Calculated properties

Q: What does HSE06 give for KBrF2 (R-3m)?
A: The static permittivity is 6.

Q: What does r²SCAN give for NaCaAs (F-43m)?
A: The theoretical band gap is 2.1 eV.

Q: What does r²SCAN give for Ca3RhPt2Cd3 (P-62m)?
A: The theoretical band gap is 0.0 eV.

Q: What does r2SCAN+rVV10 give for CaInSeBr3 (P3m1)?
A: The volume is 32 Å³/atom.

Q: What does r2SCAN, of the electrons alone, at long wavelengths give for antimony tribromide (SbBr3) (R-3)?
A: The birefringence is 0.237 and the refractive index is 2.091.
In experiments on SbBr3 (phase not stated), the size of the birefringence is 0.05 (at 589 nm) and the refractive index is 1.74 (at 589 nm, anisotropic crystal).

Q: What does phonons alone in PBEsol, at 300 K give for Li2BeSi (R-3m)?
A: The mean free path of electrons at 300 K is 16.2 nm.

Q: What does PBEsol give for ScMgPtIn (F-43m)?
A: The energy of formation is -0.7 eV/atom.

Task: estimate the r2SCAN+rVV10 result for PdPtCl6 (P-1).
Answer: volume 22 Å³/atom

Q: What does r2SCAN+rVV10 give for BaMgBiAs (I4/mmm)?
A: The least plasma energy over polarisations is 0.10 eV, the share of sunlight that a flat surface absorbs is 52 %, the plasmonic quality −ε1/ε2 at 555 nm is 0.00, the reflectance at 555 nm is 20 %, the transmittance of daylight through a film 10 nm thick is 68 % and the contrast of the reflectance between polarisations at 555 nm is 15 points.

Q: What does r2SCAN+rVV10 give for KICl2 (Pnnm)?
A: The net moment is 0.0 μB/atom.

Q: What does r2SCAN+rVV10 give for AuInSnTe4 (I-4)?
A: The electron mass in the lightest direction is 0.09 mₑ, the electron mass in the heaviest direction is 0.27 mₑ, the density-of-states mass of the electrons is 0.11 mₑ, the electrons' distance to the next band at their edge is 0.99 eV, the electrons' least distance to the next band, among the states near their edge is 0.91 eV and the hole mass in the lightest direction is 0.34 mₑ.

Task: estimate the HSE06 result for ZIS (ZnIn2S4) (P3m1).
Answer: theoretical least direct gap 1.23 eV
As measured, ZnIn2S4 (hexagonal, P63mc) has a band gap of 2.4 eV (powder, UV-vis diffuse reflectance).